Computed values

Formula, Symmetry, System, Method, Remark, Result, experimental value
TeSe2, "C2, No. 5", -, r²SCAN+rVV10 and r²SCAN, -, elastic constant (C46) -12.0 GPa, -
Al2BaAs2, "P21/c, No. 14", -, r²SCAN+rVV10 and r²SCAN, -, hole Frohlich coupling 0.804; hole polaron binding 17 meV; hole polaron mass 0.60 m_e; mean longitudinal polar phonon 21 meV, -
Na2PdSe2, Cmc21, at 300 K, r2SCAN, -, lattice thermal conductivity within one 100 nm grain (a) 2.9 W/(m K); lattice thermal conductivity within one 100 nm grain (b) 0.65 W/(m K); lattice thermal conductivity within one 100 nm grain (c) 0.53 W/(m K), -
SnAg2BaSe2S2, "C2, No. 5", -, r²SCAN with spin–orbit coupling, "The undoped crystal's own electrons and holes change the coefficient by 10 μV/K or more up to 10¹⁸ per cm³ at 900 K, and the second set's often at heavier doping and lower temperature too. Those values hang on the gap, and on giving electrons and holes the same relaxation time. r2SCAN usually makes a gap too narrow. HSE06 gives these bands a gap of 1.14 eV", "undoped Seebeck coefficient (best conducting, 300 K) -281 μV/K; undoped Seebeck coefficient (best conducting, 600 K) -148 μV/K; undoped Seebeck coefficient (best conducting, 900 K) -79 μV/K; undoped Seebeck coefficient (second, 300 K) -71 μV/K; undoped Seebeck coefficient (second, 600 K) -7 μV/K; undoped Seebeck coefficient (second, 900 K) 37 μV/K", -
BiAgBa2, "Fm-3m, No. 225", -, HSE06 with spin–orbit coupling, -, undoped Seebeck coefficient with scattering by density of states (300 K) -101 μV/K; undoped Seebeck coefficient with scattering by density of states (600 K) -62 μV/K; undoped Seebeck coefficient with scattering by density of states (900 K) -49 μV/K, -
NiFe2Si, "F-43m, No. 216", -, PBEsol, -, phonon-limited resistivity at 300 K 11.0 μΩ cm, -
CuAu-I ordered In0.5Ga0.5As, "P-4m2, No. 115", -, r²SCAN+rVV10, without LO-TO splitting, top optical phonon 247 cm-1, -
kesterite copper magnesium tin selenide, -, p-type carriers, r²SCAN with spin–orbit coupling, "The undoped crystal's own electrons and holes change the coefficient by 10 μV/K or more up to 10¹⁸ per cm³ at 300 K, up to 10¹⁹ at 600 K and up to 10²⁰ at 900 K, and the second set's often at heavier doping and lower temperature too. Those values, of which some even have their sign reversed, hang on the gap, and on giving electrons and holes the same relaxation time. r2SCAN usually makes a gap too narrow. HSE06 gives these bands a gap of 0.93 eV", highest power factor over relaxation time (300 K) 16 ×10¹⁰ W/(m K² s); highest power factor over relaxation time (600 K) 44 ×10¹⁰ W/(m K² s); highest power factor over relaxation time (900 K) 64 ×10¹⁰ W/(m K² s), -
Y3O2(SeO3)2Cl, Pnma, -, r2SCAN, -, rms displacement along one axis at 0 K (Y) 0.037 Å; rms displacement along one axis at 0 K (Se) 0.039 Å; rms displacement along one axis at 0 K (Cl) 0.057 Å; rms displacement along one axis at 0 K (O) 0.061 Å, -
YSiF7, "P21, No. 4", p-type carriers, HSE06 with spin–orbit coupling, "The holes are so heavy that they may hop rather than move in bands, which the calculation assumes", highest power factor over relaxation time (300 K) 3.7 ×10¹⁰ W/(m K² s); highest power factor over relaxation time (600 K) 4.3 ×10¹⁰ W/(m K² s); highest power factor over relaxation time (900 K) 5.8 ×10¹⁰ W/(m K² s), -
fluorite neptunia, -, -, r2SCAN, -, computed least direct gap 0.92 eV; computed band gap with spin-orbit coupling 0.60 eV, "NpO2 (Fm-3m): band gap 2.85 eV (film, 295 K, optical absorption)"
PtCuS4, "C2/c, No. 15", -, r²SCAN+rVV10, without LO-TO splitting, top optical phonon 474 cm-1, -
Ba3Ga3NbSi2O14, P321, electrons, r²SCAN with spin–orbit coupling, -, highest power factor over relaxation time (300 K) 11 ×10¹⁰ W/(m K² s); highest power factor over relaxation time (600 K) 20 ×10¹⁰ W/(m K² s); highest power factor over relaxation time (900 K) 22 ×10¹⁰ W/(m K² s), -
magnesium dititanate (MgTi2O5), "C2/c, No. 15", at T = 600 K, r2SCAN, -, lattice thermal conductivity (a) 3.9 W/(m K); lattice thermal conductivity (b) 3.6 W/(m K); lattice thermal conductivity (c) 4.5 W/(m K), -
Ta2Ni2Mg2O9, "P-3c1, No. 165", at T = 600 K, r²SCAN+U, -, median free path (heat carriers) 30 nm; median speed (heat carriers) 3.3 km/s; median lifetime (heat carriers) 8.4 ps, -
Pd5B2, "C2/c, No. 15", at T = 300 K, r2SCAN, -, cubic forces at classical thermal displacements percent of harmonic 19; four phonon percent of heat carrying phonons scattering 11; tunnelling percent of conductivity 14, -
barium diazide (Ba(N3)2), "P21/m, No. 11", -, r2SCAN, -, percent change of axes for 1 percent of volume (a) 0.27; percent change of axes for 1 percent of volume (b) 0.37; percent change of axes for 1 percent of volume (c) 0.34, -
CoAsO4, "I41md, No. 109", at T = 300 K, r²SCAN+U, -, cubic forces at classical thermal displacements percent of harmonic 10; four phonon percent of heat carrying phonons scattering 6; tunnelling percent of conductivity 1, -
MgCaSrSbAs, "Cmc21, No. 36", at T = 300 K, r²SCAN+rVV10, -, frequency below which heat is carried in 100 nm grains (50%) 56 cm-1; frequency below which heat is carried in 100 nm grains (90%) 109 cm-1, -
KZnBH4Cl2, "P21/m, No. 11", p-type carriers, HSE06 with spin–orbit coupling, -, Seebeck coefficient at 600 K (doping 1e+18 per cm³) 751 μV/K; Seebeck coefficient at 600 K (doping 1e+19 per cm³) 553 μV/K; Seebeck coefficient at 600 K (doping 1e+20 per cm³) 354 μV/K; Seebeck coefficient at 600 K (doping 1e+21 per cm³) 148 μV/K, -
ZnSr2AsN, "P21/m, No. 11", -, r2SCAN, -, nearest neighbours (Zn–N) 1.90 Å; nearest neighbours (Zn–As) 2.45 Å; nearest neighbours (Sr–N) 2.48 Å, -
ScYBa3S6, "R-3c, No. 167", -, r²SCAN+rVV10, -, "rms displacement at 298 K (Ba, c) 0.097 Å; rms displacement at 298 K (Ba, perpendicular to c) 0.094 Å; rms displacement at 298 K (Y, c) 0.073 Å; rms displacement at 298 K (Y, perpendicular to c) 0.088 Å; rms displacement at 298 K (Sc, c) 0.076 Å; rms displacement at 298 K (Sc, perpendicular to c) 0.087 Å", -
GaAl7O12, R-3, -, r2SCAN, -, "rms displacement at 298 K (Ga, c) 0.055 Å; rms displacement at 298 K (Ga, perpendicular to c) 0.052 Å; rms displacement at 298 K (Al, c) 0.055 Å; rms displacement at 298 K (Al, perpendicular to c) 0.054 Å; rms displacement at 298 K (O, c) 0.060 Å; rms displacement at 298 K (O, perpendicular to c) 0.057 Å", -
KSmP4O12, C2/c, at 300 K, r2SCAN, -, cubic forces at classical thermal displacements percent of harmonic 13; four phonon percent of heat carrying phonons scattering 18; tunnelling percent of conductivity 34, -
CoGeB2O6, "R-3, No. 148", at T = 300 K, r²SCAN+U, -, lattice thermal conductivity 19 W/(m K); isotopically pure lattice thermal conductivity 20 W/(m K); lattice thermal conductivity in 100 nm grains 12 W/(m K); lattice thermal diffusivity 6.8 mm²/s; isochoric heat capacity 2.85 MJ/(m³ K); heat capacity weighted anharmonic linewidth percent of frequency 0.84, -
rhombohedral yttrium oxide fluoride, "R-3m, No. 166", electrons in the conduction band, PBEsol on HSE06 bands, "Along at least one direction, the mobility isn't converged; The power factor isn't converged with the carriers' mesh of wavevectors", drift mobility at 300 K 9.4 cm²/(V s); weighted mobility at 300 K 110 cm²/(V s); diffusion coefficient at 300 K 0.24 cm²/s; momentum relaxation time at 300 K 7.1 fs; conductivity mass at 300 K 1.3 m_e; density of states mass of all valleys at 300 K 5.2 m_e, -
ZnBa2O3, "C2/c, No. 15", at T = 300 K, r2SCAN, -, median free path (heat carriers) 30 nm; median speed (heat carriers) 2.4 km/s; median lifetime (heat carriers) 9.4 ps, -
Sr3Ba3As4P2, "P-62m, No. 189", p-type carriers, r²SCAN with spin–orbit coupling, "The undoped crystal's own electrons and holes change the coefficient by 10 μV/K or more up to 10¹⁸ per cm³ at 600 K and up to 10¹⁹ at 900 K, and the second set's often at heavier doping and lower temperature too. Those values, of which some even have their sign reversed, hang on the gap, and on giving electrons and holes the same relaxation time. r2SCAN usually makes a gap too narrow. HSE06 gives these bands a gap of 0.87 eV", Seebeck coefficient at 600 K (doping 1e+18 per cm³) 426 μV/K; Seebeck coefficient at 600 K (doping 1e+19 per cm³) 376 μV/K; Seebeck coefficient at 600 K (doping 1e+20 per cm³) 199 μV/K; Seebeck coefficient at 600 K (doping 1e+21 per cm³) 74 μV/K, -
Pd4TiZr2Sb4, "I-42m, No. 121", -, HSE06 with spin–orbit coupling, -, undoped conductivity over relaxation time (600 K) 0.0037 ×10¹⁸ per Ω m s; undoped conductivity over relaxation time (900 K) 0.093 ×10¹⁸ per Ω m s, -
Li2SeO4·H2O, "P21, No. 4", electrons in the conduction band, r²SCAN with spin–orbit coupling, -, highest power factor over relaxation time (300 K) 3.4 ×10¹⁰ W/(m K² s); highest power factor over relaxation time (600 K) 9.2 ×10¹⁰ W/(m K² s); highest power factor over relaxation time (900 K) 15 ×10¹⁰ W/(m K² s), -
ScBiSr2O6, "P21/c, No. 14", -, r2SCAN, -, rms displacement along one axis at 0 K (Sr) 0.041 Å; rms displacement along one axis at 0 K (Bi) 0.025 Å; rms displacement along one axis at 0 K (Sc) 0.039 Å; rms displacement along one axis at 0 K (O) 0.060 Å, -
Sr4SbAsO, "I4mm, No. 107", -, r²SCAN+rVV10, without LO-TO splitting, top optical phonon 331 cm-1, -